Bi3SbSe6 [R3m] | HSE06+D3(BJ) | volume: 26.8 Å³ per atom
NaZnAsO4 [I-4] | r²SCAN | volume: 14.9 Å³ per atom
Mg2CoAg [P4/mmm] | SCAN+rVV10 (remark: doubtful: a missing or small moment may come from starting with too little spin, or none) | volume: 15.1 Å³ per atom
black As | rVV10 | volume: 24.7 Å³ per atom [lab value: volume = 22.13 Å³/atom (diffraction)]